When a (111)-oriented cubic Li2 O1 surface in No. 225 (7.9 Å thick layer) is calculated with DFT-PBEsol, the electron affinity is 0.9 eV.
When the (11-20) surface of BeZn3S3Se in P3m1 (5.6 Å film) is calculated with PBE+D3(BJ), the electron affinity is 3.4 eV.
Measurements on TiO2 (phase not stated) find an electron affinity of 4.1 eV (from conduction band minimum versus vacuum). We ran DFT-PBE on a (010)-oriented surface of brookite (TiO2) (4.6 Å thick layer) and found that its electron affinity is 4.8 eV.
When the (010) surface of HfSnO4 in Pnc2 (9.8 Å film) is calculated with vdW-DF-C09, the electron affinity is 5.3 eV.
When a (10-10)-oriented hexagonal CsCdBr3 surface (13.2 Å thick layer) is calculated with HSE06@PBE, the electron affinity is 2.4 eV.
We ran rSCAN on a (001)-oriented α-Ge surface (H-terminated 18.7 Å slab) and found that its electron affinity is 4.0 eV.
We ran DFT-PBEsol on a (11-20)-oriented trigonal ordered GaP0.5As0.5 surface in No. 156 (3.9 Å thick layer) and found that its electron affinity is 3.8 eV.
Experimentally, InN (P63mc) has an electron affinity of 5.8 eV (approximate value). We ran LAK on a (11-20)-oriented hexagonal InN surface (8.8 Å thick layer) and found that its electron affinity is 4.8 eV.
We ran revPBE on a thin (110)-oriented layer of Cl1 K1 (around 11 angstroms thick, outermost potassium swapped out for silver) and found that its electron affinity is 4.1 eV.
We ran PBE+D4 on an atomically thin sheet of trigonal Cd2 In2 O5 in No. 164 (number of layers: 2) and found that its electron affinity is 7.2 eV.
We ran MS2 on a (110)-oriented tetragonal Ag1 Cl2 Li1 surface in No. 123 (10.7 Å thick layer) and found that its electron affinity is 3.3 eV.
When an atomically thin sheet of ordered MoS1.5Te0.5 is calculated with DFT (LDA), the electron affinity is 4.3 eV.
When a (001)-oriented orthorhombic Na2 S1 surface in No. 62 (8.3 Å thick layer) is calculated with HSE06@PBE, the electron affinity is 1.7 eV.
We ran vdW-DF-C09 on the (001) surface of NaLuO2 in I41/amd (7.5 Å film) and found that its electron affinity is 1.2 eV.
We ran DFT (LDA) on the (110) surface of zinc-blende CuCl in F-43m (7.7 Å film) (remark: doubtful: the cells may differ in a second way, such as a distortion that only some of them made, so their differences needn't come from the stated change) and found that its electron affinity is 3.9 eV.
When an atomically thin sheet of β-PbO in No. 57 (number of layers: 2) is calculated with HSEsol, the electron affinity is 2.1 eV.
We ran DFT-PBEsol on a (100)-oriented tetragonal Na1 Sb1 Zn1 surface in No. 129 (8.8 Å thick layer) and found that its electron affinity is 3.2 eV.
In experiments on MgO (rocksalt, Fm-3m), the electron affinity is 0.85 eV (300 K). When a (0001)-oriented h-MgO surface (8.5 Å thick layer) is calculated with DFT-PBE, the electron affinity is 2.2 eV.
We ran HSE06@PBE on a (001)-oriented B1 MgSe surface (16.3 Å thick layer) and found that its electron affinity is 3.0 eV.
When a (001)-oriented orthorhombic O3 Sb2 surface in No. 56 (10.8 Å thick layer) is calculated with DFT-PBEsol, the electron affinity is 3.5 eV.
We ran DFT-PBEsol on a (111)-oriented cubic C surface in No. 227 (H-terminated 16.4 Å slab) and found that its electron affinity is 0.8 eV.
We ran PW91 on the (010) surface of RbC2N3 in Pbcm (9.8 Å film) and found that its electron affinity is 1.8 eV.
We ran SCAN on a sheet of Bi2Te2Se in R-3m (1 layer) and found that its electron affinity is 4.4 eV.
We ran DFT-PBE on a (010)-oriented orthorhombic N2 O1 Si2 surface in No. 36 (5.5 Å thick layer) and found that its electron affinity is 3.7 eV.
When a (010)-oriented orthorhombic Cd2 Hg1 S1 Te2 surface in No. 44 (4.5 Å thick layer) is calculated with DFT-PBEsol, the electron affinity is 4.1 eV.
We ran PBE+D3(BJ) on an atomically thin sheet of Al3 Ga1 In2 Se6 (remark: doubtful) and found that its electron affinity is 3.4 eV.
We ran DFT-PBEsol on the (11-20) surface of Li2Ag2Cl3Br in R3m (3.8 Å film) and found that its electron affinity is 3.4 eV.
We ran HSE06@PBE on a (11-20)-oriented rhombohedral ordered Mg0.5Zn0.5Se surface in No. 160 (8.3 Å thick layer) and found that its electron affinity is 3.5 eV.
In the lab, InSe (layered, R3m) shows an electron affinity of 4.45 eV (few layers). We ran PBE+D3(BJ) on an atomically thin sheet of γ-InSe in No. 160 (number of layers: 2) and found that its electron affinity is 4.6 eV.
We ran DFT-PBE on the (11-20) surface of GeSi2C2Sn in P3m1 (7.0 Å film) and found that its electron affinity is 4.2 eV.
In the lab, PbTe (Fm-3m) shows an electron affinity of 4.6 eV (photoemission). We ran DFT (r2SCAN) on the (001) surface of rock-salt PbTe in Fm-3m (19.3 Å film) and found that its electron affinity is 3.5 eV.
When a (0001)-oriented α-quartz GeO2 surface in No. 154 (11.4 Å thick layer) is calculated with DFT-PBEsol, the electron affinity is 4.8 eV.